DFT results

HSE06@PBE gives the (0001) surface of α-quartz GeO2 (P3221) (7.7 Å film) an E_vac − E_CBM of 5.42 eV.
PBE+D4 predicts that a film, in (112̄0) orientation, of Al₄PAs₂Sb (about 8 Å thick (on the ordered crystal's own axes)) has an E_vac − E_CBM of 4.28 eV.
revTPSS gives the (11-20) surface of Al4P2AsSb (R3m) (6.1 Å film) an E_vac − E_CBM of 5.03 eV.
GGA-PBEsol predicts that the (112̄0) surface plane of rhombohedral CdPbSSe (R3m) (6.1 Å film) has an E_vac − E_CBM of 3.20 eV.
HSE06@PBE gives a sheet of In2Ga4Se3S3 (Cm) (1 layer) (remark: doubtful) an E_vac − E_CBM of 3.80 eV.
DFT-LDA gives the (001) surface of diamond-cubic Ge (Fd-3m) (7.2 Å film, hydrogen-capped) an E_vac − E_CBM of 3.98 eV.
GGA-PBEsol gives the (112̄0) surface plane of trigonal YCuTe₂ (P3m1) (6.4 Å film) an E_vac − E_CBM of 4.03 eV.
DFT-LDA predicts that the (100) surface plane of orthorhombic ordered PbS₀.₅Se₀.₅ (Pmn2₁) (4.3 Å film) has an E_vac − E_CBM of 3.53 eV.
PBE+D3(BJ) gives the (110) surface plane of half-Heusler LiZnP (6.1 Å film) an E_vac − E_CBM of 3.47 eV.
r²SCAN predicts that the (001) surface plane of rocksalt KCl (6.2 Å film) has an E_vac − E_CBM of 0.76 eV. Experiment gives KCl (Fm-3m) an electron affinity of 0.6 eV (published photoelectric threshold minus luminescence-excitation gap).
rSCAN gives an atomically thin sheet of As₂SSe₂ (remark: doubtful) an E_vac − E_CBM of 4.23 eV.
HSE06@PBE gives the (001) surface plane of Na₂SO₄-V (12.3 Å film) an E_vac − E_CBM of 1.75 eV.
GGA-PBE predicts that the (100) surface plane of tetragonal SnCO₄ (I4̄) (7.3 Å film) has an E_vac − E_CBM of 5.56 eV.
PBE+D3(BJ) predicts that the (112̄0) surface plane of CuPt-ordered InP₀.₅As₀.₅ (8.5 Å film) has an E_vac − E_CBM of 3.96 eV.
HSE06+D3(BJ)-ATM predicts that a sheet of SnO (Pmn21) (4 layers) has an E_vac − E_CBM of 3.13 eV. Experiment gives SnO (P4/nmm) an electron affinity of 3.8 eV (printed film about 4 nm thick, UPS).
PBE+D3(BJ) predicts that an atomically thin sheet of trigonal H₂P₂ZrO₆ (P3̄m1) (2 layers) has an E_vac − E_CBM of 2.22 eV.
r²SCAN+D3(BJ) gives an atomically thin sheet of monoclinic BiSb₅Te₉ (Cm) (2 layers) an E_vac − E_CBM of 4.28 eV.
DFT-LDA gives an atomically thin sheet of Janus SnSSe (P3m1) (1 layer) (remark: doubtful) an E_vac − E_CBM of 5.29 eV.
GGA-PBEsol predicts that the (101̄0) surface plane of hexagonal KSnAs (P6₃mc) (7.1 Å film) has an E_vac − E_CBM of 2.78 eV.
PBE+D3 predicts that the (11-20) surface of In3PSb2 (P3m1) (9.1 Å film) has an E_vac − E_CBM of 3.92 eV.
DFT-LDA predicts that the (112̄0) surface plane of CuPt-ordered In₀.₅Ga₀.₅Sb (8.9 Å film) has an E_vac − E_CBM of 4.17 eV.
revPBE predicts that the (010) surface plane of orthorhombic Ga₃P₂As (Imm2) (17.8 Å film) has an E_vac − E_CBM of 3.89 eV.
rev-vdW-DF2 predicts that an atomically thin sheet of monoclinic SnGeSeTe (Pm) (1 layer) (remark: doubtful) has an E_vac − E_CBM of 4.36 eV.
rev-vdW-DF2 gives a sheet of InGaS2 (R3m) (1 layer) (remark: doubtful) an E_vac − E_CBM of 4.85 eV.
HSE06@PBE predicts that the (001) surface plane of tetragonal SnF₂ (P4₁2₁2) (8.5 Å film) has an E_vac − E_CBM of 1.76 eV.
DFT-LDA gives the (010) surface of Sn2CdSeTe2 (P21/m) (8.8 Å film) an E_vac − E_CBM of 4.39 eV.
LAK predicts that the (112̄0) surface plane of trigonal Al₂AsBi (P3m1) (8.6 Å film) has an E_vac − E_CBM of 3.48 eV.
HSE06@PBE predicts that a film, in (110) orientation, of AlN (about 11 Å thick, with In for the outermost Al) has an E_vac − E_CBM of 3.95 eV.
GGA-PBEsol predicts that the (112̄0) surface plane of trigonal Cd₂AsCl (P3m1) (8.9 Å film) has an E_vac − E_CBM of 4.49 eV.
HSE06@PBE predicts that the (100) surface plane of tetragonal Ga₂AlP₃ (I4̄m2) (5.8 Å film) has an E_vac − E_CBM of 4.87 eV.
r²SCAN+rVV10 predicts that an atomically thin sheet of 3R-MoS₂ (R3m) (1 layer) has an E_vac − E_CBM of 4.40 eV. Measurements on MoS2 (P63/mmc) find an electron affinity of 4 eV.
MS2 gives the (110) surface plane of antifluorite Li₂Se (4.3 Å film) an E_vac − E_CBM of 1.72 eV.